compound	symmetry	system	functional	remark	result	observed
AuAgSr$_2$P$_2$	P$\bar{6}$m2	-	GGA-PBE	-	length of lattice vector a 4.395 Å; unit-cell parameter c 8.472 Å	-
YSc2InN4	I-4m2	(100) surface, 9.3 Å film	r²SCAN	-	electron affinity (EA) 2.47 eV	-
Sn2SeS3	-	neutral Sn-on-Se antisite in a sheet, 36-atom cell, from the pure elements	PET-OMat-S+D3(BJ) (machine-learned potential)	-	formation energy E$_f$ 1.34 eV	-
wurtzite aluminium nitride (10$\bar{1}$0)	-	film thickness 8.1 Å	HSE06+D3(BJ)-ATM	-	electron affinity (EA) 2.58 eV	AlN (wurtzite, P63mc): electron affinity = 1.9 eV (298 K)
Ga$_2$Li$_3$	R$\bar{3}$m	-	revPBE	-	near-Fermi-level density of states (DOS, window half-width ≈ 0.2 eV) 0.198 states/eV per atom	-
Hf$_2$CN	C2/m	-	optB86b-vdW	doubtful: the average over energy may be far from the value at the Fermi level itself, and can even change the other way	near-Fermi-level density of states (DOS, window half-width ≈ 0.4 eV) 0.270 states/eV per atom	-
tungsten(IV) selenide	P6$_3$/mmc	point defect V$_\text{W}$ (q = 0), -4.5% biaxial (0001) strain, 24-atom supercell, Se-rich conditions	optB88-vdW	doubtful: it includes the strain energy of another functional's geometry	formation energy E$_f$ 2.68 eV	-
LiCoAs	P4/nmm	neutral As-on-Li antisite, 24-atom cell, from the pure elements	GGA-PBEsol	-	formation energy E$_f$ 1.72 eV	-
CaH$_{12}$O$_6$Br$_2$	P321	point defect Br$_\text{i}$ (q = 0), supercell of 42 atoms	GGA-PBEsol	-	maximum change in position of a host atom 2.800 Å	-
ZnCdLi$_2$F$_6$	R3	point defect Pb$_\text{Li}$ (3-fold site), substitution level 1/8	PET-OMAD-S (machine-learned potential)	-	substitution energy 3.60 eV	-
MnFe	Pm-3m	neutral Fe vacancy, 32-atom cell, Fe-rich	LDA	-	formation energy E$_f$ 2.06 eV	-
4H-Ge	P63/mmc	-	HSEsol	-	calculated largest eigenvalue gap in the neighborhood of the Fermi level 0.587 eV; calculated E$_{gap}$ (HOMO-LUMO) 0.587 eV	-
alpha-GeSe	Pnma	sheet, 1 layer	PBE0@PBE	-	ionisation energy 5.08 eV	GeSe (orthorhombic (GeS-type, Pnma)): ionisation energy = 5.47 eV (photoemission)
HfZrO4	P-4m2	neutral Zr vacancy, 24-atom cell	GGA-PBE	-	average outward relaxation of the first-neighbor shell around the defect 0.104 Å; maximum change in position of a host atom 0.194 Å	-
ordered FeSe$_{0.5}$Te$_{0.5}$ (11$\bar{2}$0)	P$\bar{6}$m2	film thickness 6.0 Å	GGA-PBE	-	near-Fermi-level density of states (DOS, window half-width ≈ 0.2 eV) 0.876 states/eV per atom; spin polarization ratio near the Fermi energy -17.01 %; highest spin magnetic moment among all atomic sites 2.459 Bohr magnetons	-
magnesium metasilicate	-	(100)-oriented slab, film thickness ~10 Å, plane indexed on the ordered lattice	GGA-PBE	-	calculated minimum direct energy gap 3.277 eV	-